When PbBi6Te10 (R-3m) is calculated with r²SCAN+rVV10 (remark: without LO-TO splitting), the highest Γ-point phonon frequency is 145 1/cm. When NaCl-type LiI is calculated with HSE06 (remark: without LO-TO splitting), the highest Γ-point phonon frequency is 114 1/cm. As measured, LiI (Fm-3m) has a highest zone-centre phonon of 144 cm⁻¹ (film, far-infrared transmission). When Sr3Co2O4Cl2 (I4/mmm) is calculated with r²SCAN+U (remark: without LO-TO splitting), the highest Γ-point phonon frequency is 509 1/cm. We ran LAK on rock-salt LiBr (remark: without LO-TO splitting) and found that its highest Γ-point phonon frequency is 126 1/cm. In experiments on LiBr (Fm-3m), the highest zone-centre phonon is 171 cm⁻¹ (film, 295 K, far-infrared transmission minimum).